At the PET-OMAD-S (machine-learned potential) level, ScPb2TaS6 (Fm-3m, no. 225) shows a volume of 23 Å³/atom.
According to PBEsol, K2NaAlF6 (Fm-3m) has a volume of 13 Å³/atom. When K2NaAlF6 (Fm-3m) is measured, the volume is 13.36 Å³/atom (diffraction).
According to PBE, PdNi3 (Cmmm) (+0.5% uniaxial strain along [001]) has a volume of 12 Å³/atom.
According to AM05, cubic BaZrO3 (Pm-3m, no. 221) has a volume of 15 Å³/atom. In experiments on it, the volume is 14.73 Å³/atom (diffraction).
According to PET-OMat-S (machine-learned potential), wurtzite AlN (P63mc) has a volume of 11 Å³/atom. As measured, AlN (P63mc) has a volume of 10.43 Å³/atom (diffraction).
According to PBE+U, Cs4SrCo3F12 (P1, no. 1) has a volume of 19 Å³/atom.
According to PBE, PbHgSeTe (R3m, no. 160) has a volume of 39 Å³/atom.
According to LDA, Al2AsBi (P3m1) has a volume of 26 Å³/atom.